Simulation summary

tetragonal Cs$_2$SnCl$_2$I$_2$ (space group I4/mmm) was studied in DFT (PBEsol), where its lowest Γ-point phonon frequency excluding acoustic modes (imaginary reported as negative) equals 24.43 cm-1.
Within hybrid DFT (HSE06), rhombohedral Sc$_2$PN (space group R$\bar{3}$m) is found to have an average volume per atom of 14.6 Å3/atom.
Within DFT (r2SCAN), PdNi2Ge4 (space group R-3m) (+4.5% biaxial strain in the (0001) plane, other dimensions held) is found to have an average nearest-neighbour interatomic distance of 2.504 Å, a shortest Ge–neighbor distance in the first coordination shell of 2.446 Å and a longest center-to-vertex distance in the Ge coordination polyhedron of 3.049 Å.
Within DFT (LDA), rhombohedral ordered Si$_{2.5}$Ge$_{1.5}$C (space group R3m) (at 4 GPa) is found to have an average volume per atom of 15.3 Å3/atom.
trigonal Ca$_2$Al$_2$Se$_5$ (space group P$\bar{3}$m1) was studied in vdW-DF3-opt1, where its E$_f$ equals -1.36 eV atom⁻¹.
Within AM05, rock-salt GaN (space group Fm-3m) (+1% uniaxial strain along [001]) is found to have a calculated direct gap E$_g$,dir of 2.697 eV. In the lab, unstrained GaN (hexagonal, P63mc) shows a band gap of 3.4 eV.
monoclinic ordered Ba$_{0.5}$Sr$_{0.5}$LuSe$_3$ (space group Cm) was studied in DFT (PBEsol), where its static dielectric constant equals 15.2.
V2In (space group I4/mmm) (-2% biaxial strain in the (001) plane) was studied in r²SCAN+SOC, where its average volume per atom equals 15.5 Å3/atom.
Within PET-OMat-S (machine-learned potential), tetragonal Sm$_2$ZnIn (space group P4/mmm) is found to have an average volume per atom of 26.2 Å3/atom.
monoclinic ordered InSe$_{0.25}$S$_{0.75}$ (space group Cm) (+0.5% biaxial strain in the (100) plane) was studied in HSE06+D3(BJ), where its calculated direct gap E$_g$,dir equals 1.391 eV, its E(ε) − E(0) equals 0.393 meV/atom and its mean in-plane stress (negative in compression) equals 0.474 GPa.
Within MACE-MPA-0 (machine-learned potential), rhombohedral HgZn$_2$In$_2$O$_6$ (space group R3m) is found to have an average volume per atom of 14.2 Å3/atom.
Within DFT (PBEsol), hexagonal Sr$_2$NI (space group P6$_3$/mmc) (at 0.5 GPa) is found to have an average volume per atom of 25.8 Å3/atom. As measured, Sr2NI (R-3m) at ambient pressure has a volume of 26.83 Å³/atom (diffraction).